Computed values

Crystal & Symmetry & Case & experiment & Functional & Remark & Result \\
\hline
GeBi2S2Te2 & I-4m2 & - & - & DFT (PBEsol) & - & volume 29.0 Å3/atom \\
In3PAsSb & Imm2 & - & - & r2SCAN+rVV10 & doubtful: the gap is so narrow that the bands may be crossed or inverted & calculated band-gap energy 0.14 eV \\
magnesium tungsten oxide & I41/amd & - & MgWO4 (P2/c): volume 10.98 Å³/atom (diffraction) & DFT (PBEsol) & - & volume 12.7 Å3/atom \\
Th5Bi3 & P63/mcm & - & - & r2SCAN meta-GGA & - & formation enthalpy -0.52 eV atom⁻¹ \\
Pt4Ni2Ge2Si & Amm2 & - & - & DFT (PBEsol) & - & D(E) averaged from about 0.2 eV below to about 0.2 eV above EF 0.240 states/eV per atom \\
AuSn2 & I4/mmm & -2.4% biaxial strain in the (001) plane & unstrained AuSn2 (Pbca): volume 23.88 Å³/atom (diffraction) & DFT (PBE) & - & volume 24.2 Å3/atom \\
barium sulphide & P63/mmc & - & BaS (NaCl type, Fm-3m): smallest direct gap 3.94 eV (single crystal, 2 K, direct gap at X point) & PBE+D3 & - & calculated minimum direct band gap 2.325 eV \\
SnMgO2 & - & sheet, on the lattice of SnCdO2 & - & PW91 & doubtful & ionisation energy 4.25 eV \\
InAuO & Cmme & - & - & DFT (PBE) & doubtful & D(E) averaged from about 0.2 eV below to about 0.2 eV above EF 0.088 states/eV per atom \\
Cs4ZnCl6 & Im-3m & - & - & DFT-LDA & doubtful: it includes the strain energy of another functional's geometry & formation enthalpy -1.87 eV atom⁻¹ \\
InSbSeTe2 & Imm2 & +2.4% biaxial strain in the (001) plane & - & SevenNet-l3i5 (machine-learned potential) & - & volume 30.9 Å3/atom \\
Pb2HgSn2Te5 & P4mm & at p = 4 GPa & - & DFT-LDA & - & volume 27.9 Å3/atom \\
Ca2AuAs & Fm-3m & (110) biaxial strain, ε = +3% & - & DFT (PBE) & - & volume 25.1 Å3/atom \\
CdHg5Te6 & C2 & +1% biaxial strain in the (001) plane & - & PET-OMat-S (machine-learned potential) & - & volume 34.1 Å3/atom \\
Bi2CrMnO6 & C2/c & - & - & PBE+U & - & lattice parameter a 9.495 Å; b-axis length 5.750 Å; c-axis lattice parameter 9.765 Å; β (conventional cell) 107.8 ° \\
CoNi4Si10 & I4/mmm & (001) biaxial strain, ε = -2% & - & DFT (PBE) & - & lattice parameter a 3.758 Å; c-axis lattice parameter 27.84 Å; ρ_calc 4.853 g cm⁻³; mean nearest-neighbor separation 2.326 Å; shortest center-to-vertex distance in the Si coordination polyhedron 2.311 Å; longest Si bond length in the first coordination shell 2.801 Å \\
PbCaO2 & Pmma & - & - & DFT (PBE) & - & hole effective mass (harmonic mean over directions) 0.371 mₑ; polycrystalline shear modulus in the Voigt-Reuss-Hill approximation 20.83 GPa; aggregate Young's modulus Y (VRH) 53.94 GPa; VRH Poisson's ratio 0.295; longitudinal acoustic velocity (polycrystalline average) 3.219 km s⁻¹ \\
Sc3MnBC3 & Cm & - & - & SevenNet-0 (machine-learned potential) & - & K0 128 GPa \\
AlMo & P3m1 & - & - & PET-OMAD-S (machine-learned potential) & - & volume 15.4 Å3/atom \\
L12 ScPt3 & Pm-3m & on the lattice of TiPt3 & - & DFT (PBE) & - & calculated band-gap energy 0.00 eV \\
Na4Co3O6 & Cm & - & - & r2SCAN meta-GGA & - & net magnetic moment μ 0.54 μ_B/atom \\
Sn2ZnTe3 & P-3m1 & - & - & r2SCAN meta-GGA & doubtful & D(E) averaged from about 0.2 eV below to about 0.2 eV above EF 0.168 states/eV per atom \\
Mg2Al5 & C2/m & - & - & PET-OMAD-S (machine-learned potential) & - & K0 61 GPa \\
InB4As5 & R3m & - & - & DFT-LDA & - & volume 16.1 Å3/atom \\
CdCu3O4 & Pm & - & - & r2SCAN+SOC & - & Fermi-level density of states 0.539 states/eV per atom \\
manganese metal & Fm-3m & - & Mn (I-43m): shear modulus 77 GPa; Mn (cubic): Poisson's ratio 0.24; Mn (α, complex cubic, I-43m): Young's modulus 200 GPa & PET-OMat-S (machine-learned potential) & - & polycrystalline shear modulus in the Voigt-Reuss-Hill approximation 60.38 GPa; aggregate Young's modulus Y (VRH) 142.9 GPa; elastic tensor component C11 96.41 GPa; elastic tensor component C12 64.60 GPa; elastic tensor component C44 134.4 GPa; VRH Poisson's ratio 0.183 \\
GeSiO4 & C2 & +2.4% axial strain in the [100] direction & - & HSE06@PBE & - & calculated minimum direct band gap 5.535 eV \\
SrZrPt2Bi2 & R3m & - & - & DFT (PBEsol) & - & volume 25.2 Å3/atom \\
ZrNbN2 & P4/mmm & -2% axial strain in the [110] direction & - & r2SCAN meta-GGA & - & volume 11.2 Å3/atom \\
PSb & R3m & - & - & r2SCAN meta-GGA & - & volume 23.6 Å3/atom \\
R8 Ge & R-3 & - & - & DFT (PBE) & - & D(E) averaged from about 0.2 eV below to about 0.2 eV above EF 0.138 states/eV per atom \\
Al & Im-3m & - & Al (Fm-3m): volume 16.60 Å³/atom (diffraction) & r2SCAN meta-GGA & - & volume 16.1 Å3/atom \\